Computed values

## SiGe₂N₄ (space group I4̄2d)
r²SCAN+D3(BJ) results
remark: doubtful: it includes the strain energy of another functional's geometry
formation enthalpy: -0.5 eV atom⁻¹

## MoTaSe₄ (space group P6̄m2), As-for-Se substitution (AsSe) (next to 3 Mo), 1 in 16
DFT (r2SCAN) results
average DOS within approximately ±0.4 eV of the Fermi level: 0.436 states/eV per atom

## 4H-PbI₂
PBE+D3(BJ) results
formation enthalpy: -0.9 eV atom⁻¹
experimental value: PbI2 (CdI2 type, P-3m1): formation enthalpy -41.85 kcal/mol (298 K)

## MgAgY (space group P31m), neutral Mg-on-Ag antisite defect (MgAg), 27-atom cell, from the pure elements
rev-vdW-DF2 results
remark: doubtful: it includes the strain energy of another functional's geometry
defect formation enthalpy ΔHf: 0.2 eV

## hexagonal GeSb₂Te₄
DFT (PBE) results
formation enthalpy: 0.0 eV atom⁻¹
experimental value: formation enthalpy -79.14 kJ/mol, or -0.1172 eV/atom (layered tetradymite-like, 298 K, silver-saturated, extrapolated from 455-505 K, EMF of galvanic cells)

## RuZrN₂ (space group R3̄m)
PET-OMat-S (machine-learned potential) results
formation enthalpy: -0.8 eV atom⁻¹

## NiCoAs₂ (space group P3̄m1), (112̄0)-oriented surface, 3.6 Å film
DFT (PBE) results
workfunction: 4.8 eV

## Sn₂AgLi₂, thin (001)-oriented layer, about 10 Å thick (on the ordered crystal's own axes), with Zn for the outermost Li
DFT (PBEsol) results
mean nearest-neighbour distance: 2.721 Å
out-of-plane distance between the outermost atoms: 8.373 Å
distance from a substituted site to the nearest host atom in the film: 2.648 Å

## ZnTe (space group I4̄m2), neutral Zn-on-Te antisite defect (ZnTe), under +1.2% of biaxial strain in the (001) plane, 32-atom cell
PBEsol+D3 results
remark: doubtful: a missing or small moment may come from starting with too little spin, or none
total magnetization of the cell: 0.000 μB
largest atomic spin magnetic moment: 0.000 μB

## Nb₂TaC₃ (space group P3̄m1), neutral Ta-on-Nb antisite defect (TaNb), 24-atom cell
DFT (PBE) results
mean radial shift ⟨Δr⟩ of the defect's first neighbours (negative if inward): -0.010 Å
greatest distance moved by any host atom: 0.011 Å

## cubic TiSrO₃ (space group Pm3̄m), In-for-Ti substitution (InTi), 25% In
WC results
calculated max. energy gap near EF: 2.712 eV
calculated HOMO-LUMO energy gap ΔEHL: 0.000 eV
experimental value: undoped TiSrO3 (cubic perovskite, Pm-3m): band gap 3.2 eV

## Au (space group Fm3̄m), substitutional Fe (FeAu), 1 in 27
DFT (PBEsol) results
remark: doubtful
energy of substitution: 0.7 eV

## FeSi-type CoSi, Sn-for-Si substitution (SnSi), 1 in 16
MACE-MPA-0 (machine-learned potential) results
energy of substitution: 2.5 eV

## NbTiHf₂N₄ (space group Pmn2₁)
DFT (PBE) results
unit-cell edge length a: 3.062 Å
unit-cell parameter b: 10.82 Å
lattice constant c: 5.294 Å

## Ga₂PdPtLi₄ (space group R3m)
DFT (PBEsol) results
average DOS within approximately ±0.4 eV of the Fermi level: 0.327 states/eV per atom

## PbSnSSe (space group Pmm2)
DFT (PBEsol) results
unit-cell edge length a: 4.183 Å
unit-cell parameter b: 5.925 Å
lattice constant c: 4.284 Å

## CuSnO₂ (space group P4mm), nanosheet, 2 layers
revPBE+D3(BJ) results
remark: doubtful
average DOS within approximately ±0.2 eV of the Fermi level: 0.274 states/eV per atom

## monoclinic CuF₂ (space group P2₁/c), (001)-oriented surface, 9.4 Å film
DFT (PBE) results
workfunction: 7.2 eV

## anti-ThCr2Si2-type BiLa₂O₂
DFT (PBEsol) results
average DOS within approximately ±0.4 eV of the Fermi level: 0.170 states/eV per atom

## NiTiSi₄ (space group R3̄m)
DFT (PBEsol) results
average DOS within approximately ±0.2 eV of the Fermi level: 0.342 states/eV per atom

## ReWO₆ (space group P4/mmm), neutral W-on-Re antisite defect (WRe), 32-atom cell, from the pure elements
PW91 results
remark: doubtful: it includes the strain energy of another functional's geometry
defect formation enthalpy ΔHf: -1.9 eV

## VWTa₂P₄ (space group P3m1), Se-for-P substitution (Se_P) (next to 3 Ta and 3 W), 25% Se
DFT (PBEsol) results
unit-cell edge length a: 3.260 Å
lattice constant c: 13.06 Å
doped-site bond distance d_avg, averaged over the 6 nearest neighbours: 2.590 Å
ΔV_atom/V_atom: 3.211 %

## GeSe₂ (space group I4̄2d), neutral O in an interstitial position (Oᵢ), 24-atom cell
DFT (PBE) results
greatest distance moved by any host atom: 0.654 Å

## Zn2SSe (space group R3m)
DFT (PBE) results
average volume per atom: 22 Å³/atom

## epsilon-InSe (space group P6̄m2), nanosheet, 3 layers
PBE+D3(BJ) results
EA: 4.7 eV
experimental value: InSe (layered, R3m): electron affinity 4.45 eV (few layers)

## CrB-type CaSi (space group Cmcm), (001)-oriented surface, 11.7 Å film
optB88-vdW results
workfunction: 3.6 eV

## Al₂Ga₂PAs₃ (space group P4̄m2), Pb-for-Ga substitution (PbGa), under +0.5% of biaxial strain in the (001) plane (on the ordered crystal's own axes), 1 in 8
DFT (PBEsol) results
unit-cell edge length a: 3.994 Å
lattice constant c: 11.33 Å
doped-site bond distance d_avg, averaged over the 4 nearest neighbours: 2.725 Å
ΔV_atom/V_atom: 1.704 %

## monoclinic CoGe, (100)-oriented surface, 5.8 Å film
optB86b-vdW results
workfunction: 4.6 eV

## CoFe₂Mn (space group P4mm)
DFT (PBEsol) results
average volume per atom: 11 Å³/atom

## alpha-Ti (space group P63/mmc), (0001) surface, 4.6 Å film
DFT-LDA results
E_surf: 2.1 J/m2
experimental value: Ti (P63/mmc): mean surface energy 1.7 J/m²

## Si2AsP (space group Cm), sheet, 2 layers
HSE06@PBE results
calculated band gap: 1.7 eV

## CoCu (space group P-6m2)
DFT (r2SCAN) results
total magnetic moment per atom: 0.9 Bohr magnetons per atom